According to PBEsol, tantalum (Im-3m, no. 229) has a cell volume per atom of 18 Å³/atom. In the lab, it shows a volume of 18.06 Å³/atom (diffraction).